First-principles data

Bi1 Sb1 Se1 Te2, Si substituting for Sb (Si_Sb) in a sheet, 1 out of 4 by PBEsol (remark: doubtful) -> vacuum work function 4.72 eV
monoclinic ordered Zr0.5Ti0.5Si [P2_1/m], (010) slab, slab thickness = 5.5 Å by LDA -> vacuum work function 4.14 eV
cubic Ag [Fm-3m], (111) slab, slab thickness = 9.4 Å by rev-vdW-DF2 -> vacuum work function 4.76 eV; vs observed: work function = 4.6 eV (fcc, (111) face, 300 K, UPS secondary electron cutoff)
CuAuSn [I4/mmm], (001) surface, 19.4 Å film by PBE -> vacuum work function 4.51 eV
InGa4 [P4/nbm], (100) surface, 8.6 Å film by PBE -> vacuum work function 3.99 eV
rhombohedral Ge1 Sb2 Te4 [R-3m], (10-11) slab, slab thickness = 7.3 Å by PBEsol -> vacuum work function 4.86 eV
hexagonal Cr1 Si1 [P6_3/mmc], (11-20) slab, slab thickness = 6.2 Å by LDA (remark: doubtful) -> vacuum work function 5.07 eV; vs observed: Cr1 Si1 (P213): work function = 3.47 eV (298 K)
α-MoSi2, (110) slab, slab thickness = 6.8 Å by r²SCAN -> vacuum work function 4.17 eV; vs observed: MoSi2 (I4/mmm): work function = 4.5 eV (approximate mid-value of reported values)
Bi1 Ge1 Sb1 Se4, atomically thin sheet by PBEsol (remark: doubtful) -> vacuum work function 5.61 eV
hexagonal Au1 Cu1 Sn2 [P-6m2], (11-20) slab, slab thickness = 8.6 Å by PBEsol -> vacuum work function 4.32 eV
monoclinic Al2 Ga1 [C2/m], (100) slab, slab thickness = 7.0 Å by PBEsol -> vacuum work function 3.93 eV
rhombohedral Au1 Cd1 [R-3m], (11-20) slab, slab thickness = 6.0 Å by PBEsol -> vacuum work function 4.28 eV
orthorhombic C4 Mg3 Ru1 [Immm], (100) slab, slab thickness = 5.1 Å by r²SCAN+D3(BJ) -> vacuum work function 3.92 eV
Ge1 Se1, Tl substituting for Ge (Tl_Ge) in a sheet, 5.56% Tl substitution by PBEsol (remark: doubtful) -> vacuum work function 4.45 eV
monoclinic Co1 Ru1 Si2 [P2_1], (001) slab, slab thickness = 4.6 Å by LDA -> vacuum work function 4.74 eV
ZrSnS2Se2 [Pm], sheet, 2 layers by PBE+D3(BJ) (remark: doubtful) -> vacuum work function 5.99 eV
BN, (110) film, about 8 Å thick, with In for the outermost B by HSE06 (remark: doubtful: this k-mesh is coarse for a metal) -> vacuum work function 4.03 eV
rhombohedral Bi1 S1 Sc1 Te2 [R3m], atomically thin sheet, 2-layer by PBEsol (remark: doubtful) -> vacuum work function 5.79 eV
Hf3N2 [R3m], (11-20) surface, 4.8 Å film by PBE -> vacuum work function 3.51 eV
2H-TaS2 [P6_3/mmc], atomically thin sheet, 3-layer by MS2 -> vacuum work function 6.11 eV; vs observed: TaS2 (P63/mmc): work function = 5.6 eV
ScGa [Pm-3m], (110) surface, 4.7 Å film by PBE -> vacuum work function 3.60 eV
ScTaRu2Si2 [Pmn21], (100) surface, 4.0 Å film by r²SCAN+rVV10 -> vacuum work function 4.03 eV
ω-Ti, (10-10) slab, slab thickness = 10.6 Å by PBEsol -> vacuum work function 3.56 eV; vs observed: Ti (P63/mmc): work function = 4.33 eV (approximate)
TaSeS, sheet by PBE (remark: doubtful) -> vacuum work function 5.57 eV